DFT results

Rh2ZnIn5 (space group P42/m)
functional: PBEsol
volume: 21.0 A^3/atom

Au4 Ba1 Ca2 In4 Sr1 (space group C2/m, no. 12)
functional: MACE-MPA-0 (machine-learned potential)
volume: 27.4 A^3/atom

Ru1 Zn1 Zr2 (space group P4/mmm, no. 123)
functional: r2SCAN+D3(BJ)-ATM
volume: 17.7 A^3/atom

orthorhombic LaGaO3
functional: PBEsol
volume: 11.8 A^3/atom
measured: volume = 11.74 Å³/atom (diffraction)

Fe1 Os1 Ru2 Ta12 (space group Cm, no. 8)
functional: PBEsol
volume: 16.3 A^3/atom

Al1 La1 Mg1 Y1 (space group F-43m, no. 216)
functional: r²SCAN
volume: 27.0 A^3/atom

Au5 Nb1 (space group P2/m, no. 10)
functional: PBEsol
volume: 17.1 A^3/atom

Ba1 Pd2 Sr1 Te2 (space group Pc, no. 7)
functional: MACE-MPA-0 (machine-learned potential)
volume: 29.5 A^3/atom

Pb3 Zn1 Zr5 (space group P6_3/mcm, no. 193)
functional: PBEsol
volume: 21.3 A^3/atom

Pd1 Ru1 Sn2 Ta2 (space group I-42d, no. 122)
functional: HSE06
volume: 19.5 A^3/atom

F1 Ho1 O1 (space group R-3m, no. 166)
functional: SevenNet-l3i5 (machine-learned potential)
volume: 13.2 A^3/atom

RuCoCu2Al6 (space group P3m1)
functional: r²SCAN
volume: 14.5 A^3/atom

K2 Pd3 Te4 (space group Fmmm, no. 69)
functional: optB88-vdW
volume: 30.4 A^3/atom

Mo1 Ta7 (space group Cmmm, no. 65)
functional: EAM (force field)
volume: 17.7 A^3/atom

V2TiMoO8 (space group Cmm2)
functional: PET-OMat-S (machine-learned potential)
volume: 10.9 A^3/atom

Al1 Si1 Ta1 (space group P3_212, no. 153)
functional: PBEsol
volume: 15.3 A^3/atom

Cu4 Pd3 (space group Fmmm, no. 69)
functional: EAM (force field)
remark: doubtful: it relaxed to a cell whose proportions differ from the given one's by over 8%
volume: 13.3 A^3/atom

Pt3Ni (space group Pmmm)
functional: PET-OMat-S (machine-learned potential)
volume: 14.5 A^3/atom

Au2 Ca3 In8 Ir2 Sr1 (space group Cm, no. 8)
functional: HSE06
volume: 23.7 A^3/atom

As4 Ge1 Mg2 Si1 (space group I-4, no. 82)
functional: PBEsol
volume: 24.0 A^3/atom

Ti3Pt2PdZn2Al (space group Amm2)
functional: MACE-MPA-0 (machine-learned potential)
volume: 15.5 A^3/atom

Co1 Cu3 Ni3 (space group R3m, no. 160)
functional: PBEsol
volume: 10.8 A^3/atom

Cu6 In1 Sn1 (space group P-6m2, no. 187)
functional: r²SCAN
volume: 14.0 A^3/atom

Cd2 Mg2 S2 Se1 Te1 (space group Pm, no. 6)
functional: PBEsol
volume: 26.8 A^3/atom

HgZnTe2 (space group P3m1)
functional: HSE06
volume: 32.0 A^3/atom

Pt2AuAg8 (space group C2/m)
functional: EAM (force field)
volume: 16.3 A^3/atom

KNa2P (space group Pmmn)
functional: r2SCAN+rVV10
volume: 27.4 A^3/atom

B5 C1 Si4 Ti10 (space group Pm, no. 6)
functional: PBEsol
volume: 12.9 A^3/atom

Ca1 K2 S4 Sn2 (space group C2/m, no. 12)
functional: HSE06
volume: 31.6 A^3/atom

Bi4 Te3 (space group C2/m, no. 12)
functional: r²SCAN
volume: 36.0 A^3/atom
measured: Bi4 Te3 (R-3m): volume = 34.22 Å³/atom (diffraction)

Al1 Ni2 (space group Pnma, no. 62)
functional: PET-OMat-S (machine-learned potential)
volume: 11.5 A^3/atom

Au7 Pd2 (space group P-31m, no. 162)
functional: r²SCAN
volume: 17.0 A^3/atom